compound & space group & case & functional & remark & highest zone-center phonon frequency [cm-1] & lab value \\
\hline
SrLiBi & P-6m2 & - & HSE & without LO-TO splitting & 364 & - \\
SrCa2LaIr & P4/mmm & - & PET-OMat-S (machine-learned potential) & without LO-TO splitting & 197 & - \\
half-Heusler ZrIrAs & - & - & GGA-PBEsol & without LO-TO splitting & 221 & - \\
Ag4RhCu & I422 & - & r²SCAN & without LO-TO splitting & 283 & - \\
Mn4CoPd & P4/mmm & - & GGA-PBEsol & doubtful: the run may have ended in a false, metastable or unconverged electronic or spin state; without LO-TO splitting & 243 & - \\
KHS & P21/m & biaxial ε∥ = +1.2%, (001) plane & r²SCAN & without LO-TO splitting & 2652 & - \\
rock-salt PbTe & - & +2.4% uniaxial strain parallel to [111] & r²SCAN & without LO-TO splitting & 21 & unstrained PbTe (rocksalt, Fm-3m): highest zone-centre phonon = 25.81 cm⁻¹ (single crystal, 100 K, inelastic neutron scattering) \\
LaLuCo2Si2 & Imma & -2.4% uniaxial strain parallel to [100] & GGA-PBEsol & without LO-TO splitting & 404 & - \\
MoCu3 & Pmmn & on the lattice of MoNi3 & r²SCAN & without LO-TO splitting & 311 & - \\
alpha-MgH2 & P42/mnm & at 4.5 GPa & GGA-PBEsol & without LO-TO splitting & 1602 & - \\
Ni2AgSb & Fm-3m & - & MACE-MPA-0 (machine-learned potential) & without LO-TO splitting & 147 & - \\
ZnIn3BiTe4 & P1 & - & GGA-PBEsol & without LO-TO splitting & 185 & - \\